Calculated properties

## C15 ZrCr2, (211)-oriented surface, without spin polarization
PBEsol results
specific surface energy: 2.9 J m⁻²

## ScMoC2 [R-3m]
r2SCAN results
shear modulus of elasticity: 149 GPa
Young's modulus (Y): 373 GPa

## Au2TeI6 [C2/c]
r2SCAN+rVV10 results
formation energy per atom: 0.0 eV atom⁻¹

## In3Te [R-3m]
r2SCAN+rVV10 results
B0: 40 GPa

## Rh2Ir [P63/mmc]
PBEsol results
formation energy per atom: 0.0 eV atom⁻¹

## Sr2LaO3 [Immm]
r2SCAN results
volume: 17 Å^3/atom

## CaMnSi2O6 [C2/c]
r2SCAN+U results
D_calc: 3.55 g/cc
decomposition energy (negative if stable): 0 meV atom⁻¹
experiment: density 3.52 g/cm³ (johannsenite)

## Sc2CdC [P4/nmm]
PBEsol results
phonon-limited resistivity along the most conductive direction at 300 K: 31.61 μΩ cm
maximum-to-minimum directional resistivity ratio: 16.11
Ziman resistivity ρe-ph at T = 77 K: 6.36 μΩ cm
relative temperature coefficient of the electron-phonon resistivity, d(ln ρ)/dT, at 300 K: 0.393 % per K
Drude relaxation time at 300 K: 13.0 fs
PBEsol plasma energy: 2.86 eV

## titanium dioxide [P-31m], (10-12)-oriented surface
r2SCAN results
ionisation energy: 7.7 eV
experiment: TiO2 (anatase, I41/amd): ionisation energy 7.3 eV (valence band maximum relative to vacuum)

## Pb3Bi2Te6 [R-3m], (0001)-oriented surface
r2SCAN+rVV10 results
ionisation energy: 5.4 eV

## InSb3O6 [P21/c], (210) surface
r2SCAN+rVV10 results
specific surface energy: 0.6 J m⁻²

## ZnSi2As2Te2 [P-421m], (100) surface
r2SCAN results
specific surface energy: 0.5 J m⁻²

## ScSe2 [C2/m]
r2SCAN results
formation energy per atom: -1.6 eV atom⁻¹

## disilicon dinitride oxide [Aea2]
r2SCAN results
volume: 11 Å^3/atom
experiment: Si2ON2 (Cmc21): volume 11.70 Å³/atom (diffraction)

## Ag4CdP12 [P21/c]
r2SCAN results
shear modulus of elasticity: 29 GPa
Young's modulus (Y): 77 GPa

## NaGa3N3H [R3m], (10-11)-oriented surface
r2SCAN results
specific surface energy: 1.6 J m⁻²

## Ba3NTe [P63/mmc]
r2SCAN+rVV10 results
shear modulus of elasticity: 14 GPa
Young's modulus (Y): 35 GPa

## KTaSb2O6 [P-3m1]
r2SCAN results
volume: 20 Å^3/atom

## Fe3Sb [Pmmn]
r2SCAN results
remark: the magnetic order is undecided
largest local moment: 2.89 μ_B
volume magnetization μ0M: 1.32 T
magnitude of the spin polarisation of the Fermi-level density of states: 24 %
energy change from FM to the most stable non-FM ordering: 2 meV per magnetic atom

## Li2Cu5Zn5 [P3m1]
r2SCAN results
principal plasma energy ratio ħω_p,mid/ħω_p,max: 1
solar absorptance of a flat surface: 16 %
daylight transmittance at a film thickness of 10 nm: 54 %
plasmonic quality factor −ε1/ε2 at 532 nm: 3.01
reflectivity R(λ = 532 nm): 83 %
difference in %R between polarizations (λ = 532 nm): 4 points

## Y3BiMgSe3 [P4/mmm]
r2SCAN+rVV10 results
volume: 25 Å^3/atom

## Zr2CN [Fd-3m]
PBEsol results
net spin moment: 0.0 μ_B/atom

## CsCl-type ruthenium aluminide, (310)-oriented surface
r2SCAN results
specific surface energy: 2.7 J m⁻²

## Cu3SnO4 [C2/m]
r2SCAN+U results
calculated smallest direct band-gap energy Eg,dir: 1.27 eV